Simulation summary

Within LDA, the (100) face of Pb1 Se5 Sn4 (I4/mmm, #139) (8.5 Å slab) (remark: doubtful: the k-points may have missed a band edge, or a crossing of bands) is found to have an electron affinity (EA) of 4.07 eV.

Within PBE+D3(BJ), the (10-10) face of wurtzite ZnO (8.5 Å slab) is found to have an electron affinity (EA) of 4.78 eV. Experimentally, the (10-10) surface of ZnO (P63mc) has an electron affinity of 4.6 eV ((10-10) face).

The (11-20) face of Cd1 Mg1 Te2 (R3m, #160) (9.2 Å slab) was studied in PBE+D4, where its electron affinity (EA) equals 3.58 eV.

Within LDA, the (110) face of F1 K1 (Fm-3m, #225) (20.6 Å slab) is found to have an electron affinity (EA) of 1.03 eV.